- trigonal TiSiC₂ [P3m1]: LDA elastic Debye temperature 684.9 K
- tetragonal scandium yttrium nitride (Sc₂YN₃) [I4/mmm]: PBE volume 12.7 Å³/atom
- rhombohedral beryllium lead arsenide (BePbAs₂) [R3m]: r²SCAN density of states within about 0.2 eV of the Fermi level 0.092 states/eV per atom
- monoclinic zinc metasilicate (ZnSiO₃) [Cm], +2% [001] uniaxial strain: PBEsol mean electron mass 0.31 m_e
- tetragonal tin dioxide (SnO₂) [P4₂/mnm], keeping the WO₂ lattice: PBEsol theoretical band gap 1.69 eV; vs measured: unstrained SnO2 (P42/mnm): band gap = 3.5 eV (approximate)
- tetragonal Ti-Co-Cu-Al compound TiCoCuAl [P4mm]: PET-OMAD-S (machine-learned potential) volume 12.6 Å³/atom
- monoclinic CdSnGe₂O₇ [C2]: MACE-MPA-0+D3(BJ) (machine-learned potential) lowest optical phonon at the zone centre (negative if imaginary) 37.66 cm⁻¹
- tetragonal iron gallium telluride (FeGa₂Te₄) [P-42m]: SevenNet-0 (machine-learned potential) (remark: not the ground state) energy of formation -0.23 eV/atom
- trigonal ordered Ti₀.₅Zr₀.₅S₂ [P3m1]: WC (remark: doubtful: the gap is so narrow that the bands may be inverted) mean electron mass 0.97 m_e
- monoclinic ordered Ga₀.₅Al₁.₅O₃ [Cm]: HSE06@PBE theoretical band gap 5.43 eV; vs measured: Ga0.5Al1.5O3 (alloy, R-3c): band gap = 7.88 eV (film, XPS energy-loss onset)
- Cs2AgMn3F12 [R-3m]: PBE+U net moment 0.67 μB/atom
- tetragonal K₂CaH₂Cl₂ [P4/mmm]: LDA hole mass (harmonic mean over directions) 1.555 m_e
- GaTe, sheet, +1.5% uniaxial strain along a shortest lattice vector, other dimensions held: PBEsol mean distance to the nearest neighbour 2.553 Å, height between the outermost atoms 4.962 Å, shortest distance from Ga to its first shell of neighbours 2.438 Å, longest distance from Ga to its first shell of neighbours 2.676 Å
- orthorhombic titanium zirconium niobium nitride (TiZr₂NbN₄) [Cmmm]: PBEsol energy of formation -1.74 eV/atom
- orthorhombic titanium niobium vanadium silicide (Ti₂NbVSi₄) [Pmmm]: revTPSS volume 14.2 Å³/atom
- hexagonal Ni-Fe-Sn compound Ni₃Fe₃Sn₂ [P-6m2]: vdW-DF-C09 volume 13.0 Å³/atom
- hexagonal copper scandium oxide (CuScO₂) [P-6m2], at 7.5 GPa: PBEsol change in volume -4.463 %
- tin monoxide (SnO), 2D form: LDA (remark: doubtful: it relaxed to a cell whose proportions differ from the given one's by over 8%; without LO-TO splitting) top optical phonon 586 cm-1
- orthorhombic bismuth cobalt aluminum oxide (Bi₂CoAlO₆) [Pmm2]: LDA (remark: not the ground state) net moment 0.40 μB/atom
- hexagonal mercury copper aluminum oxide (HgCuAl₂O₄) [P-6m2]: HSE06+D3(BJ)-ATM net moment 0.02 μB/atom
- Na2O [Pn-3m], on the lattice of Ag2O: LDA+U theoretical smallest direct gap 0.774 eV
- rhombohedral calcium iron hafnium oxide (CaFe₂HfO₆) [R32]: PBE density of states within about 0.2 eV of the Fermi level 0.487 states/eV per atom, spin polarisation near the Fermi level -78.54 %, largest spin moment on one atom 2.657 μB
- orthorhombic tantalum pentoxide (Ta₂O₅) [Cmmm]: PBE (remark: doubtful: it includes the strain energy of another functional's geometry) energy relative to the Pbam structure -59.44 meV/atom
- cubic rubidium nickel fluoride: r²SCAN net moment 0.00 μB/atom; vs measured: RbNiF3 (6H hexagonal perovskite, P63/mmc): saturation moment per atom = 0.152 μB (4.2 K)